Task: estimate the HSE06@PBE result for the (010) monoclinic InGaAlP₃ surface [No. 8] (3.9 Å film).
Answer: ionization potential 6.13 eV

Task: estimate the DFT (LDA) result for orthorhombic HfZrC [No. 31].
Answer: lattice constant a 3.318 Å, lattice constant b 5.377 Å, lattice constant c 5.375 Å, density 9.755 g/cm³, mean distance to the nearest neighbour 2.253 Å and shortest distance between two atoms 2.241 Å

Task: estimate the DFT-PBEsol result for the (010) surface of Ta2WCN2 [Amm2] (5.8 Å film).
Answer: density of states within about 0.2 eV of the Fermi level 0.512 states/eV per atom

Q: What does DFT (r2SCAN) give for a neutral Va_{Ti} center (site 1 of 2) in orthorhombic Ti₃VO₈ [No. 65] (24-atom cell) (remark: doubtful)?
A: The density of states within about 0.4 eV of the Fermi level is 0.246 states/eV per atom and the spin polarisation near the Fermi level is -65.52 %.

Q: What does DFT-PBE give for the (100) tetragonal PdAg₃ surface [No. 139] (4.1 Å film)?
A: The calculated band gap is 0.00 eV.

Task: estimate the HSE06+D3(BJ)-ATM result for an ultrathin sheet of β-InSe (2 layers).
Answer: electron affinity 4.29 eV
As measured, InSe (layered, R3m) has an electron affinity of 4.45 eV (few layers).

Q: What does PET-OMat-S (machine-learned potential) give for a neutral Pt_{Si} center in orthorhombic TiPtSi [No. 62] (24-atom cell, from the pure elements)?
A: The formation energy is 1.41 eV.

Task: estimate the SCAN result for trigonal SnPt₂Se₆ [No. 164].
Answer: density of states within about 0.4 eV of the Fermi level 0.108 states/eV per atom